DFT results

In2O3 (No. 152) (+0.5% (11-20) biaxial strain) was studied in r2SCAN meta-GGA, where its mean electron mass equals 0.14 electron masses. Measurements on unstrained In2O3 (Ia-3) find an electron mass of 0.3 m_e (crystalline). RuCoAl2 (No. 123) was studied in vdW-DF-cx, where its calculated band gap equals 0.00 eV. Within DFT (PBE), MgZn2O3 (No. 8) (+2% equibiaxial strain in (001), other strain components zero) is found to have a mean electron mass of 0.21 electron masses. linnaeite (Co3S4) was studied in DFT-LDA, where its density of states within about 0.4 eV of the Fermi level equals 0.647 states/eV per atom. MoCl6 (No. 229) was studied in HSE06 hybrid DFT, where its calculated smallest direct gap equals 2.430 eV. Ge2HfN4 (No. 160) was studied in mBJ, where its calculated smallest direct gap equals 2.083 eV. SiTi (No. 225) (-1.5% (001) biaxial strain) was studied in r2SCAN meta-GGA, where its density of states at the Fermi level equals 0.209 states/eV per atom, its mean Fermi velocity equals 3.454 10⁵ m/s, its energy relative to the unstrained cell equals 6.766 meV/atom and its mean in-plane stress, positive in tension equals -4.564 GPa. Within DFT-LDA, Ba4TlCdSn2 (No. 166) is found to have a volume of 34.9 Å³ per atom. TaW2Mo2 (C2/m) (+0.8% biaxial strain in the (001) plane) was studied in PET-OMat-S (machine-learned potential), where its volume equals 16.5 Å³ per atom. Within DFT (PBE), Mn4Ni3Pd (Im-3m) (at 4 GPa) is found to have a net moment of 0.00 μB per atom. AlBN2 (No. 156) (under an applied pressure of 8 GPa) was studied in PBEsol+D3(BJ), where its hole mass (harmonic mean over directions) equals 0.845 m_e. Within PET-OMAD-S (machine-learned potential), W4MoN5 (No. 187) (uniaxial strain ∥ [0001]: +1%) is found to have a volume of 10.1 Å³ per atom. Bi2PbHfO6 (No. 25) was studied in MACE-MPA-0 (machine-learned potential), where its volume equals 18.4 Å³ per atom. 3R-WS2 (under an applied pressure of 3 GPa) was studied in GW (G₀W₀@PBE), where its calculated smallest direct gap equals 2.472 eV. As measured, WS2 (3R, R3m) at ambient pressure has a smallest direct gap of 2.06 eV (77 K, A exciton transition energy, exciton binding not added). Within RPBE, YPdC2 (No. 38) (remark: doubtful: it includes the strain energy of another functional's geometry) is found to have an energy of formation of -0.24 eV per atom. In5P3As2 (No. 160) was studied in PET-OMat-S (machine-learned potential), where its volume equals 27.7 Å³ per atom. Mn2AgAl (No. 123) (ferromagnetic (110) planes stacked antiferromagnetically) was studied in DFT-LDA, where its density equals 7.628 g/cm³ and its mean distance to the nearest neighbour equals 2.608 Å. Within SevenNet-0 (machine-learned potential), Ba2ZnS3 (No. 174) is found to have a lowest optical phonon at the zone centre (negative if imaginary) of 51.83 cm⁻¹. cinnabar-type HgTe was studied in r2SCAN meta-GGA (remark: doubtful), where its lattice constant a equals 4.673 Å. NbP (I41md) was studied in DFT (PBE) (remark: without LO-TO splitting), where its top optical phonon equals 380 cm⁻¹. Experimentally, NbP (I41md) has a highest zone-centre phonon of 389.2 cm⁻¹ (non-centrosymmetric body-centred tetragonal (NbAs type), single crystal, 300 K, polarized micro-Raman). Sr4ScNbO8 (No. 12) (uniaxial strain ∥ [010]: -0.5%) was studied in DFT-LDA, where its calculated smallest direct gap equals 2.262 eV. Within Tersoff (force field), 2H-SiGe (-0.8% (0001) biaxial strain) (remark: without LO-TO splitting) is found to have a top optical phonon of 455 cm⁻¹. In the lab, Si0.5Ge0.5 (diamond-type random alloy, Fd-3m) shows a highest zone-centre phonon of 490 cm⁻¹ (film, 300 K, Raman scattering). MnFePtNi (No. 47) (-1.5% (010) biaxial strain) was studied in DFT (PBE) (remark: not the ground state), where its net moment equals 1.38 μB per atom. Within DFT (PBE), Na2NiCoAs2 (P-4m2) (-1.5% biaxial strain in the (110) plane) is found to have a volume of 17.7 Å³ per atom. Within DFT-LDA, SnGe3SSe3 (No. 6) is found to have a hole mass (harmonic mean over directions) of 0.302 m_e, a shear modulus (Hill average) of 26.50 GPa, a Young's modulus (Hill average) of 65.72 GPa and a Poisson's ratio (Hill average) of 0.240. AuAg3In2 (No. 187) (under an applied pressure of 2 GPa) was studied in DFT (PBE), where its density of states within about 0.2 eV of the Fermi level equals 0.222 states/eV per atom. Ta2NbV3N6 (No. 174) (+1% (0001) biaxial strain) was studied in r2SCAN meta-GGA (remark: doubtful: the average over energy may be far from the value at the Fermi level itself, and can even change the other way), where its density of states within about 0.4 eV of the Fermi level equals 0.217 states/eV per atom. Within MACE-MPA-0 (machine-learned potential), CoIr3Ni2Si3 (No. 156) is found to have a lowest optical phonon at the zone centre (negative if imaginary) of 27.38 cm⁻¹. Zr2Ni (No. 140) (under an applied pressure of 2 GPa) was studied in PET-OMAD-S (machine-learned potential), where its lowest optical phonon at the zone centre (negative if imaginary) equals 101.4 cm⁻¹. 51R-SiC (No. 160) (+4.5% (0001) biaxial strain) was studied in PET-OMat-S (machine-learned potential), where its volume equals 11.4 Å³ per atom. Experiment gives unstrained SiC (51-layer polytype, R3m) a volume of 10.34 Å³/atom (diffraction). Within DFT (PBE), VWTaC3 (No. 156) (remark: doubtful: it includes the strain energy of another functional's geometry) is found to have an energy of formation of -0.30 eV per atom. Within r2SCAN meta-GGA, In2SeS (Pmn21) (-1.6% biaxial strain in the (001) plane) is found to have a calculated smallest direct gap of 1.868 eV.